Computed values

Crystal; Symmetry; Case; Functional; Remark; Result; experiment
iron cobalt boride (Fe3CoB4); Pc; -; DFT-PBEsol; -; magnetic moment 0.5 μB/atom; -
HfB; Fm-3m; on the lattice of HfC; SevenNet-l3i5 (machine-learned potential); without LO-TO splitting; highest zone-center phonon 582 cm-1; -
indium aluminum arsenide (In2AlAs3); C2221; -; DFT (r2SCAN); -; hole mass (harmonic mean over directions) 0.204 m_e; -
Ag2ClI; P4mm; -; GFN1-xTB (tight binding); doubtful: it relaxed to a cell whose proportions differ from the given one's by over 8%; electron effective mass 0.59 m_e; -
SnSi3O8; C2; -; CHGNet 0.3.0+D3(BJ) (machine-learned potential); -; volume 14 Å³/atom; -
zinc thallium gallium oxide (ZnTlGaO4); R3m; at a pressure of 3 GPa; DFT-PBEsol; -; change in volume -1.806 %; -
VMo3C2; Pc; +1% biaxial strain in the (001) plane; PET-OMAD-S (machine-learned potential); -; volume 12 Å³/atom; -
CrVO4-type PVO4; -; -; DFT-PBEsol; not the ground state; largest spin moment on one atom 1.505 μB; ordered moment 0.8 μB (for V, at 2 K, by neutron diffraction, on a powder)
titanium ruthenium silicide (TiRuSi); Pnma; -; WC; -; density of states within about 0.4 eV of the Fermi level 0.596 states/eV per atom; -
thorium antimonide (Th5Sb3); P63/mcm; at a pressure of 4 GPa; DFT-PBEsol; -; volume 28 Å³/atom; -
rock salt GaAs; Fm-3m; -; DFT-PBEsol; without LO-TO splitting; highest zone-center phonon 132 cm-1; GaAs (F-43m): highest zone-centre phonon 269 cm⁻¹ (far-infrared ellipsometry)
zinc tin oxide (ZnSnO2); P4mm; -; SevenNet-l3i5 (machine-learned potential); doubtful: it includes the strain energy of another functional's geometry; formation energy -1.2 eV/atom; -
CdZnSn2O6; R3; +1% biaxial strain in the (0001) plane; DFT-PBEsol; -; volume 12 Å³/atom; -
CoPt7Ni6; C2/m; +0.5% uniaxial strain along [001]; MACE-MPA-0 (machine-learned potential); -; volume 13 Å³/atom; -
intermetallic AgCuAl2; P-6m2; +3% (10-10) biaxial strain; DFT-PBEsol; -; volume 15 Å³/atom; -
cobalt palladium boride (Co3PdB2); Fmm2; uniaxial [001] strain of +3%; DFT-PBEsol; -; "longest distance from Co to its first shell of neighbours 2.744 Å; mean transverse strain -1.102 %"; -
ilmenite-type MnGeO3; R-3; -; PBE+U; -; volume 11 Å³/atom; MnGeO3 (Pbca): volume 12.07 Å³/atom (diffraction)
MgScSe2I; I-4m2; -; DFT-PBEsol; -; "elastic constant C13 40.75 GPa; elastic constant C33 90.19 GPa; elastic constant C44 10.66 GPa; Poisson's ratio (Hill average) 0.369; longitudinal speed of sound in a polycrystal 3.862 km/s; transverse speed of sound in a polycrystal 1.761 km/s"; -
D022 TiAl3; -; +3% (001) biaxial strain; MACE-MPA-0 (machine-learned potential); -; "energy relative to the unstrained cell 21.90 meV/atom; mean in-plane stress, positive in tension 6.978 GPa"; -
CuPt-ordered InGaAs2; R3m; +2.4% biaxial strain in the (0001) plane; LAK; -; "energy relative to the unstrained cell 11.90 meV/atom; mean in-plane stress, positive in tension 2.789 GPa"; -
intermetallic GdNi4Ga4Al4; I4/mmm; -; PBE+U; -; "lattice constant a 8.638 Å; lattice constant c 5.072 Å"; -
Pb2Si3C3Sn2; R3m; -; rev-vdW-DF2; -; formation energy 0.4 eV/atom; -
rock salt SnAs; -; -; DFT-PBEsol; -; volume 23 Å³/atom; -
AgCuBr2; P3m1; +1% biaxial strain in the (0001) plane; DFT-PBE; -; electron effective mass 0.15 m_e; -